Formula, Space group, Case, Method, Remark, Result, experiment
Au2GeSSe2, Cmc21, -, LC-ωPBE, doubtful: it relaxed to a cell whose proportions differ from the given one's by over 8%, volume 28.7 Å³/atom, -
ZrSrSeO6, P312, -, DFT-PBEsol, -, formation energy -2.17 eV/atom, -
Ti2TaNbCu8, C2/m, -, r²SCAN+D3(BJ)-ATM, -, formation energy -0.07 eV/atom, -
CrSiTe3, R-3, +0.8% uniaxial strain along [1-100], PET-OMat-S+D3(BJ) (machine-learned potential), without LO-TO splitting, highest zone-center phonon 499 cm-1, "CrSiTe3 (R-3): highest zone-centre phonon 518 cm⁻¹ (at a low temperature, by Raman spectroscopy, on a single crystal)"
NiV2Si2, Immm, -, SevenNet-0 (machine-learned potential), without LO-TO splitting, highest zone-center phonon 482 cm-1, -
CdSrC2N4, Cmcm, -, SevenNet-0 (machine-learned potential), -, volume 16.8 Å³/atom, -
GaLi5O4, P2/m, -, DFT-r2SCAN, doubtful, hole mass (harmonic mean over directions) 1.527 m_e, -
RuCo2Si2, I4/mmm, +2% biaxial strain in the (001) plane, DFT-r2SCAN, -, volume 12.3 Å³/atom, -
B2 RuV, -, +3% uniaxial strain along [111], LAK, -, "density of states within about 0.2 eV of the Fermi level 1.583 states/eV per atom; mean Fermi velocity 3.030 10⁵ m/s; energy relative to the unstrained cell 9.078 meV/atom; uniaxial stress, positive in tension 7.267 GPa", -
Hg2Be3Se3Te2, Cm, -, GW (G₀W₀@PBEsol), -, theoretical smallest direct gap 1.156 eV, -
GaIr2Mg, Fm-3m, -, DFT-PBEsol, -, density 14.23 g/cm³; mean distance to the nearest neighbour 2.627 Å; lattice constant a 6.066 Å; mean distance from the Mg site to its 8 nearest neighbours 2.627 Å, -
Ti3RhPt2, P4/mmm, -, PET-OMat-S (machine-learned potential), -, lowest optical phonon at the zone centre (negative if imaginary) 59.64 cm⁻¹, -
Ir2Ni4In2BC, I4/mmm, -, DFT-PBEsol, -, formation energy -0.10 eV/atom, -
pyrite-type PtAs2, -, -, PET-OMAD-S (machine-learned potential), without LO-TO splitting, highest zone-center phonon 275 cm-1, -
ZnCd5SSe5, R3, "+1% biaxial strain in the (0001) plane, other dimensions held", HSE12s, -, theoretical band gap 1.82 eV, -
Ni2PtFe, F222, -, DFT-HSE06, -, theoretical band gap 0.00 eV, -
Al6Ga2Ru, P-62m, -, HSEsol, -, theoretical band gap 0.00 eV, -
CdSn2O5, Cmcm, -, DFT-PBEsol, -, elastic Debye temperature 358.4 K, -
NiPt2Co, P2/m, -1.2% biaxial strain in the (001) plane, HSE12, -, "density of states within about 0.2 eV of the Fermi level 0.268 states/eV per atom; spin polarisation near the Fermi level -6.10 %; largest spin moment on one atom 2.281 μB; energy relative to the unstrained cell 5.771 meV/atom; mean in-plane stress, positive in tension -5.725 GPa", -
AlGa6AsSb6, Imm2, +1% uniaxial strain along [100], HISS+SOC, -, "theoretical smallest direct gap 1.164 eV; energy relative to the unstrained cell 0.883 meV/atom; uniaxial stress, positive in tension 1.024 GPa", -
ZrScN2, P4/mmm, -, HISS, without LO-TO splitting, highest zone-center phonon 539 cm-1, -
MgZn2SeTe2, Imm2, -, DFT-r2SCAN, -, lattice constant a 4.302 Å; lattice constant b 12.83 Å; lattice constant c 6.088 Å; density 4.837 g/cm³; mean distance to the nearest neighbour 2.547 Å; mean distance from Mg to its 4 nearest neighbours 2.691 Å, -
SnTi2, P63/mmc, +1.5% biaxial strain in the (0001) plane, DFT-r2SCAN, -, strain normal to the (0001) plane -0.495 %, -
Ta4Si2CN, P-3m1, -, DFT-r2SCAN, -, density 12.29 g/cm³; mean distance to the nearest neighbour 2.304 Å; lattice constant a 3.230 Å; lattice constant c 12.06 Å; mean distance from the Si site to its 12 nearest neighbours 2.927 Å, -